[PW91] Cl₆FeSc, sheet (remark: doubtful): conduction-band effective mass = 3.41 m_0
[DFT (LDA)] cadmium orthosilicate in #139: theoretical VBM–CBM gap = 0.46 eV
[DFT (LDA)] zirconium silicon sulfide in #129: V/N = 16.2 Å³ per atom; vs experiment: volume = 16.86 Å³/atom (diffraction)
[optB88-vdW] InGaZnO4 in R3m, -1.5% uniaxial strain along [0001]: theoretical lowest direct band-gap energy E_dir = 1.464 eV; vs experiment: unstrained InGaZnO4 (R-3m): band gap = 3.27 eV (powder, optical gap)
[SCAN] La₅Sn₃ in #193, on the lattice of La5Pb3: density of states within about 0.4 eV of the Fermi energy = 0.934 states/eV per atom
[DFT-PBEsol] AgF₃In₂ in #164: reciprocal of the direction-averaged inverse hole effective mass = 0.446 m_0
[LAK] Hf₃O₈Ti in #21: V/N = 13.5 Å³ per atom
[DFT-PBE] wurtzite InN in P63mc: VRH shear modulus G = 52.97 GPa, aggregate Young's modulus Y (VRH) = 138.7 GPa, single-crystal elastic constant C11 = 199.3 GPa, single-crystal elastic constant C12 = 93.05 GPa, single-crystal elastic constant C13 = 75.29 GPa, single-crystal elastic constant C33 = 206.4 GPa; vs experiment: C12 = 104 GPa (wurtzite, 300 K); InN (P63mc): C11 = 225 GPa (film, grazing-incidence inelastic x-ray scattering), C13 = 108 GPa (film, grazing-incidence inelastic x-ray scattering), C33 = 265 GPa (film, grazing-incidence inelastic x-ray scattering)
[DFT-r2SCAN] SbW in #187, at 10 GPa: density of states within about 0.2 eV of the Fermi energy = 0.808 states/eV per atom, Fermi-surface average of vF = 5.585 10⁵ m/s
[DFT-PBE] InGaTe2 in I222, +2% biaxial strain in the (100) plane: longest In bond length in the first coordination shell = 3.636 angstrom, out-of-plane strain ε⊥ for the (100) orientation = -0.885 %
[DFT-PBEsol] platinum diantimonide in #157, on the lattice of PtBi2: theoretical VBM–CBM gap = 0.00 eV; vs experiment: unstrained PtSb2 (Pa-3): band gap = 0.11 eV (10 K)
[PET-OMat-S (machine-learned potential)] Ta2VC3 in P-6: lowest optical-branch frequency at the BZ center (negative for an imaginary mode) = 111.5 cm^-1
[PET-OMat-S (machine-learned potential)] AlMg₂NbS₆ in #146: V/N = 20.5 Å³ per atom
[PET-OMAD-S (machine-learned potential)] AsNb₃P₂ in #8, +0.75% biaxial strain in the (001) plane: E_strain = 1.398 meV/atom, mean biaxial stress (tension positive) = 1.881 GPa
[DFT-PBEsol] NbPdS₆Ta, sheet, +3% uniaxial strain along a shortest lattice vector: density of states within about 0.2 eV of the Fermi energy = 0.138 states/eV per atom, E_strain = 9.325 meV/atom, σ2D (uniaxial, tensile positive) = 3.052 N/m
[DFT-PBEsol] HfO₆PbSnZr in #216, on the lattice of PbSnHfTiO6: reciprocal of the direction-averaged inverse hole effective mass = 0.374 m_0
[LAK] wurtzite aluminum nitride in #186: theoretical VBM–CBM gap = 5.36 eV; vs experiment: band gap = 6.2 eV (2H, 300 K)
[CHGNet 0.3.0 (machine-learned potential)] MnFe4B2P in I4/mcm, -3% biaxial strain in the (100) plane: V/N = 9.4 Å³ per atom
[DFT-PBE] W3CrO12 in Pmmm: density of states within about 0.4 eV of the Fermi energy = 0.359 states/eV per atom
[DFT-PBE] Sn2SSe in R-3m, on the lattice of Ge2SSe: single-crystal elastic constant C44 = 87.80 GPa, ν (Hill average) = 0.369, longitudinal wave velocity of the polycrystalline aggregate = 4.758 km/s, transverse sound velocity vt of the polycrystalline aggregate = 2.166 km/s, Debye temperature from elastic constants = 262.1 K
[PET-OMat-S (machine-learned potential)] LaMo₂V in #10, on the lattice of HfVMo2 (remark: without LO-TO splitting): top zone-centre optical mode = 253 cm^-1
[DFT-PBEsol] Al₃As₂Sb in #156: V/N = 25.0 Å³ per atom
[r2SCAN+D4] CuGaO₄Si in #9, +0.5% biaxial strain in the (001) plane (remark: doubtful): reciprocal of the direction-averaged inverse hole effective mass = 5.781 m_0
[DFT-r2SCAN] AgGa₃ in #65: enthalpy of formation = 0.11 eV per atom
[DFT-PBE] MoSnSe4 in Imma: enthalpy of formation = -0.34 eV per atom
[PBEsol+SOC] CHgSeSi, sheet, +3% biaxial strain in its plane: density of states within about 0.2 eV of the Fermi energy = 0.386 states/eV per atom
[DFT-PBE] NbSe₄Ti in #187: density of states within about 0.2 eV of the Fermi energy = 0.702 states/eV per atom
[DFT-PBE] CoNiTi2O6 in R3: V/N = 10.3 Å³ per atom
[DFT-PBEsol] O₄RuTi in #65: enthalpy of formation = -2.06 eV per atom
[DFT-PBEsol] C₂N₂Se₂Sr in #15: theoretical VBM–CBM gap = 3.19 eV
[DFT-PBEsol] Al₂N₄ScY in #10 (remark: doubtful): ε(0) = 37.3
[DFT-r2SCAN] HfO₅W in #6: minimum first-shell coordination distance d_min of Hf = 1.965 angstrom, longest Hf bond length in the first coordination shell = 2.169 angstrom